{"compound": "SnO₂", "space_group": "P4₂/nmc, #137", "method": "DFT (PBEsol)", "volume per atom [Å^3/atom]": 11.4, "measured": "SnO2 (P42/mnm): volume = 11.92 Å³/atom (diffraction)"}
{"compound": "wurtzite CdS", "space_group": "P6₃mc, #186", "method": "Stillinger-Weber (force field)", "volume per atom [Å^3/atom]": 24.8, "measured": "volume = 25.12 Å³/atom (diffraction)"}
{"compound": "Pb₃Se₂I₂", "space_group": "C2/m, #12", "method": "DFT (r2SCAN)", "volume per atom [Å^3/atom]": 37.4}
{"compound": "Sc2Cu4Al3Ga3", "space_group": "P6/mmm", "system": "2 + 2 superlattice", "method": "PET-OMAD-S (machine-learned potential)", "volume per atom [Å^3/atom]": 15.3}